We ran HSE06 on TaWNb4 in Cmmm, no. 65 and found that its V/N is 17.5 Å^3/atom. In experiments on unstrained TiRhAs (Pnma), the volume is 14.88 Å³/atom (diffraction). When TiRhAs in F-43m, no. 216 (-1% [111] uniaxial strain) is calculated with r2SCAN, the V/N is 16.7 Å^3/atom. When CaZnCl4 in I41/a is calculated with SOGGA, the V/N is 22.5 Å^3/atom. We ran r2SCAN on LaCuC2 in Amm2, no. 38 and found that its V/N is 14.5 Å^3/atom. We ran PBEsol on DyTi2Co2 in I4/mmm, no. 139 (-1.5% [100] uniaxial strain) and found that its V/N is 16.2 Å^3/atom. We ran PET-OMat-S+D3(BJ) (machine-learned potential) on MgZnGeS4 in I-4, no. 82 (-1.2% [110] uniaxial strain) and found that its V/N is 21.0 Å^3/atom. When GaAl3N3P in Cm, no. 8 ((010)-plane biaxial strain: -3%) is calculated with LDA, the V/N is 12.1 Å^3/atom. We ran MACE-MPA-0 (machine-learned potential) on CaLaZn3In in P3m1, no. 156 and found that its V/N is 23.8 Å^3/atom.